DFT results

- Pd2LiP in Fm-3m, cubic: r²SCAN K_0 136 GPa
- Bi2O3 in Iba2: r²SCAN+rVV10 K_0 38 GPa [observed: Bi2O3 (alpha, monoclinic, P21/c): bulk modulus = 85.4 GPa (powder, 300 K, high-pressure synchrotron XRD)]
- NiCuF6 in P-1, triclinic: r²SCAN+U K_0 57 GPa
- TaGeAs in P4/nmm, tetragonal: r²SCAN K_0 158 GPa
- MnSi3P5 in P1, triclinic: r²SCAN K_0 121 GPa
- Ni(ClO4)Cl in C2/c: r²SCAN+U K_0 38 GPa
- ScNi2YO7 in Imma, orthorhombic: r²SCAN+U K_0 219 GPa
- B2 rhodium aluminide in Pm-3m, cubic: PBEsol K_0 214 GPa